Calculations on CN₄VZr₄ (Cm) with OFR2 yield a N(E) within ~0.4 eV of EF of 0.404 states/eV per atom.

With HSE06, we obtain for the Er_Y defect in B₆Y (Pm3̄m) (substitution level 1/4) a N(E) within ~0.4 eV of EF of 0.215 states/eV per atom, an electron spin polarization in an energy window around EF of -54.46 %, a net spin magnetisation per cell of 2.316 Bohr magnetons and a maximum local spin moment of 2.482 Bohr magnetons.

Calculations on the neutral Bᵢ defect in Ir₆Sc₅Sn (C2/m) (24-atom simulation cell) with OFR2 yield a N(E) within ~0.4 eV of EF of 0.352 states/eV per atom.

With r2SCAN, we obtain for the neutral Va_Ag defect in Ag₂CuMg₄ (R3̄m) (28-atom simulation cell) an average outward breathing displacement of the defect's nearest neighbours of -0.020 Å and a maximum host-atom displacement of 0.248 Å.

With r2SCAN, we obtain for the (10-10) surface of Ti2TaC2N (P-3m1) (10.6 Å film) a N(E) within ~0.2 eV of EF of 0.344 states/eV per atom.

With r2SCAN, we obtain for MgFeAlO4 (Imma) (remark: not the ground state) an isotropic shear modulus μ (Hill approximation) of 95.22 GPa, a VRH Young's modulus of 245.8 GPa, a maximum local spin moment of 3.885 Bohr magnetons, a polycrystalline Poisson's ratio ν (Hill average) of 0.290, a longitudinal acoustic velocity (polycrystalline average) of 8.854 km s⁻¹ and a polycrystalline shear wave velocity of 4.812 km s⁻¹.

Calculations on the (11-20) surface of KNCO (R3m) (6.2 Å film) with r2SCAN+rVV10 yield a conduction band minimum below the vacuum level of 0.88 eV.

Calculations on the (010) surface of Sr2CdTeO6 (C2/m) (5.7 Å film) with HSEsol yield a theoretical electronic band gap of 2.64 eV. Experimentally, bulk Sr2CdTeO6 (P21/c) has a band gap of 3.8 eV (powder, diffuse reflectance).

Calculations on the (001) surface of trirutile-type F₆GeLi₂ (8.8 Å thick) with HISS yield a theoretical electronic band gap of 9.99 eV.

With HSE06, we obtain for the Y_La defect in Cs₃I₆La (P4₂/m) (substitution level 1/4) (remark: doubtful: it includes the strain energy of another functional's geometry) an energy of substitution of 0.35 eV.

With r2SCAN, we obtain for Ag₄Pt₅ (I4/mmm) a V/N of 16.0 Å³ per atom.

With PBEsol+DMFT, we obtain for gillardite (Cl₂Cu₃H₆NiO₆) a maximum PM-phase persistent d-shell moment of 1.836 Bohr magnetons and a maximum equal-time d-shell moment of 1.878 Bohr magnetons.